Calculated properties

When t-Se (-1.5% uniaxial strain parallel to [11-20]) is calculated with r²SCAN+D3(BJ), the c-axis length is 5.030 angstrom, the theoretical density is 4.887 g/cc, the mean distance to the closest neighbouring atom is 2.384 angstrom, the smallest first-neighbour distance of selenium is 2.384 angstrom, the longest Se–neighbour distance in the first coordination sphere is 2.386 angstrom and the mean ε<sub>trans</sub> is 0.426 %. In experiments on unstrained Se (P3121), a = 4.36, c = 4.95 Å (298 K, crystalline). In experiments on unstrained Se (metallic, P3121), the density is 4.79 g/cm³ (298 K).

When Ti3Al5 (space group Pmmm) (-2% uniaxial strain along [100]) is calculated with r2SCAN meta-GGA, the average DOS within approximately ±0.2 eV of the Fermi level is 0.511 states/eV per atom.

We ran DFT (PBEsol) on Ni<sub>5</sub>Pt<sub>4</sub>Fe<sub>2</sub>Mn (space group P4mm) (+3% uniaxial strain parallel to [001]) and found that its volume per atom is 12.6 Å³/atom.

When CuInO2 (space group P63/mmc) is calculated with AM05, the volume per atom is 13.7 Å³/atom. Experiment gives CuInO2 (R-3m) a volume of 13.60 Å³/atom (diffraction).

When ZrSiS<sub>4</sub> (space group Cmmm) is calculated with SevenNet-l3i5 (machine-learned potential) (remark: without LO-TO splitting), the highest optical phonon frequency at Γ is 435 cm^-1.

We ran MACE-MPA-0 (machine-learned potential) on PbLi<sub>2</sub>NAs (space group P4/mmm) ((001) biaxial strain, ε = -1%) (remark: without LO-TO splitting) and found that its highest optical phonon frequency at Γ is 517 cm^-1.

We ran SevenNet-0 (machine-learned potential) on AlNi<sub>6</sub>Ru (space group P4/mmm) (+1.6% uniaxial strain parallel to [110]) and found that its E<sub>strain</sub> is 1.150 meV/atom and its uniaxial stress (tension positive) is 2.074 GPa.

We ran DFT (PBEsol) on PdRuSi<sub>2</sub> (space group P2<sub>1</sub>) and found that its theoretical density is 8.347 g/cc, its mean distance to the closest neighbouring atom is 2.451 angstrom, its cell parameter a is 4.716 angstrom, its cell length b is 4.709 angstrom, its c-axis length is 4.726 angstrom and its lattice angle β of the conventional cell is 91.73 °.

We ran MACE-MPA-0 (machine-learned potential) on AgIn4 (space group Ccce) and found that its softest optical mode frequency at q = 0 (negative if unstable) is 26.71 cm^-1.

We ran r²SCAN+rVV10 on ordered Ga<sub>0.5</sub>Al<sub>0.5</sub>As<sub>0.5</sub>Sb<sub>0.5</sub> (space group R3m) and found that its directional harmonic mean hole mass ⟨1/m<sub>h</sub>*⟩⁻¹ is 0.151 m_e, its G<sub>Hill</sub> is 39.10 GPa, its Young's modulus (Voigt–Reuss–Hill average) is 97.79 GPa, its elastic constant C<sub>11</sub> is 125.2 GPa and its elastic constant C<sub>12</sub> is 39.28 GPa.

When GaSrLiP<sub>2</sub> (space group I-4m2) is calculated with DFT (PBEsol) (remark: without LO-TO splitting), the highest optical phonon frequency at Γ is 442 cm^-1.

When CoIr<sub>7</sub>Hf<sub>4</sub> (space group C2/m) is calculated with BLYP, the theoretical electronic band gap is 0.00 eV.

We ran Tersoff (force field) on ordered Ge<sub>0.9</sub>Si<sub>0.1</sub> (space group R3m) ((0001) biaxial strain, ε = -2.4%) and found that its E<sub>strain</sub> is 15.81 meV/atom and its average in-plane stress (tensile positive) is -4.881 GPa.

When Ga<sub>2</sub>Sc<sub>2</sub>YN<sub>5</sub> (space group Imm2) (+0.8% uniaxial strain parallel to [001]) is calculated with r2SCAN meta-GGA, the cell parameter a is 3.159 angstrom, the cell length b is 4.567 angstrom, the c-axis length is 15.89 angstrom, the theoretical density is 5.625 g/cc, the mean distance to the closest neighbouring atom is 2.180 angstrom and the smallest first-neighbour distance of yttrium is 2.284 angstrom.

When NiPd<sub>2</sub>Ge<sub>2</sub>Si (space group P-4m2) is calculated with DFT-LDA (remark: doubtful: it includes the strain energy of another functional's geometry), the heat of formation is -0.36 eV atom⁻¹.

When ordered InP<sub>0.6</sub>Sb<sub>0.4</sub> (space group Cm) ((001) biaxial strain, ε = +1.2%) is calculated with r²SCAN+rVV10, the volume per atom is 29.2 Å³/atom.

When NiCo<sub>2</sub>RuSi<sub>4</sub> (space group R-3m) is calculated with DFT (PBE), the cell parameter a is 4.005 angstrom, the c-axis length is 19.75 angstrom, the theoretical density is 7.081 g/cc and the mean distance to the closest neighbouring atom is 2.420 angstrom.

When Al<sub>2</sub>BN<sub>3</sub> (space group P6<sub>3</sub>mc) (at 8 GPa) is calculated with r2SCAN meta-GGA, the relative volume variation is -3.102 %.

We ran DFT (PBE) on Ge3Sb5 (space group P4mm) and found that its theoretical electronic band gap is 0.00 eV.

We ran DFT (PBEsol) on SiGe3C4 (space group P-43m) (+1% uniaxial strain along [001]) (remark: without LO-TO splitting) and found that its highest optical phonon frequency at Γ is 774 cm^-1.

We ran revTPSS on Co2PdNi3 (space group P3m1) and found that its average DOS within approximately ±0.2 eV of the Fermi level is 1.161 states/eV per atom, its spin polarization near the Fermi level is -71.88 % and its largest on-site spin moment is 1.815 μ_B.

When KBiO2 (space group R-3m) is calculated with DFT (PBE), the directional harmonic mean hole mass ⟨1/m<sub>h</sub>*⟩⁻¹ is 2.475 m_e.

We ran DFT-LDA on MgTiO3 (space group P4mm) (at 15 GPa) and found that its cell parameter a is 3.609 angstrom, its c-axis length is 3.966 angstrom, its theoretical density is 3.864 g/cc, its mean distance to the closest neighbouring atom is 1.845 angstrom, its smallest first-neighbour distance of titanium is 1.726 angstrom and its longest Ti–neighbour distance in the first coordination sphere is 1.726 angstrom. Experiment gives MgTiO3 (rhombohedral, R-3) at ambient pressure a density of 3.84 g/cm³.

When AlGa<sub>2</sub>PAs<sub>2</sub> (space group P3m1) is calculated with DFT (PBE), the volume per atom is 22.7 Å³/atom.